* Ta2V2GeSi (P4mm): HSE06 hybrid DFT density of states N(E) averaged over approximately EF ± 0.2 eV 0.391 states/eV per atom
* tetragonal Cd5SSe4 (I-4, No. 82): HSE06 hybrid DFT maximum phonon frequency at Γ (simulation cell) 260.6 cm^-1
* monoclinic SnO2 (tin oxide) (P21/c, No. 14): PET-OMat-S+D3(BJ) (machine-learned potential) (remark: without LO-TO splitting) highest-frequency Γ mode without LO–TO splitting 646 cm^-1; vs experiment: SnO2 (rutile, P42/mnm): highest zone-centre phonon 782 cm⁻¹ (single crystal, B2g, Raman active)
* trigonal Mg5ZnS2Te4 (P3m1, No. 156): PET-OMAD-S (machine-learned potential) wavenumber of the lowest-lying optical phonon at the Brillouin zone centre (negative if imaginary) 22.34 cm^-1
* tetragonal CuAlSe2 (copper aluminum selenide) (P42/m, No. 84): HSE06 hybrid DFT calculated lowest direct bandgap 4.063 eV; vs experiment: CuAlSe2 (chalcopyrite, I-42d): band gap 2.7 eV (298 K)
* monoclinic HfH2SeS (C2/m, No. 12): HSE06+D3(BJ) V/N 18.9 Å³/atom
* K2Li4LaAcAs4 (C2/m): HSE06 hybrid DFT V/N 25.3 Å³/atom
* 8H-ZnS, -0.8% biaxial strain in the (11-20) plane: r2SCAN meta-GGA V/N 19.4 Å³/atom; vs experiment: unstrained ZnS (8-layer polytype, P63mc): volume 19.71 Å³/atom (diffraction)
* cubic Mo6GaSb (molybdenum gallium antimonide) (Pm-3, No. 200): mBEEF density of states N(E) averaged over approximately EF ± 0.2 eV 0.488 states/eV per atom
* Sc3InN4 (I4/mmm), +2% uniaxial strain along [001]: PET-OMAD-S (machine-learned potential) V/N 11.6 Å³/atom
* TiRu3 (Pm-3m): r2SCAN meta-GGA density of states N(E) averaged over approximately EF ± 0.2 eV 1.089 states/eV per atom, mean magnitude of the group velocity on the Fermi surface 4.607 10⁵ m/s
* tetragonal intermetallic MoRh (P4/mmm, No. 123): DFT (PBEsol) V/N 14.3 Å³/atom